cubic perovskite RbHgF$_3$ (space group Pm$\bar{3}$m)
functional: DFT-r2SCAN
volume: 18.7 Å³ per atom
experiment: volume 17.86 Å³/atom (diffraction)

H$_5$IO$_3$ (space group Pc)
functional: r2SCAN+D4
volume: 12.4 Å³ per atom